With r2SCAN meta-GGA, we obtain for monoclinic B$_4$AsP$_3$ (Cm) a direction-averaged hole mass m$_h$ (harmonic mean) of 0.331 m_0, a maximum phonon frequency at Γ (simulation cell) of 790.8 cm-1 and an E$_{mix}$ (ref. BP and BAs, both P63mc) of 12.89 meV per atom.
With DFT-LDA, we obtain for monoclinic Al$_3$GaP$_2$Sb$_2$ (Pm) a direction-averaged hole mass m$_h$ (harmonic mean) of 0.254 m_0 and an E$_{mix}$ (ref. Al$_2$PSb and Ga$_2$PSb, both Pmc21) of 0.227 meV per atom.
With DFT (PBEsol), we obtain for orthorhombic bismuth oxyselenide (Immm) a direction-averaged hole mass m$_h$ (harmonic mean) of 0.746 m_0. Experimentally, Bi2O2Se (I4/mmm) has a hole mass of 0.3 m_e (single crystal, transverse, ARPES).
Calculations on monoclinic Cd$_2$MnI$_2$Cl$_4$ (C2/m) with r2SCAN+rVV10 (remark: doubtful) yield a direction-averaged hole mass m$_h$ (harmonic mean) of 1.372 m_0.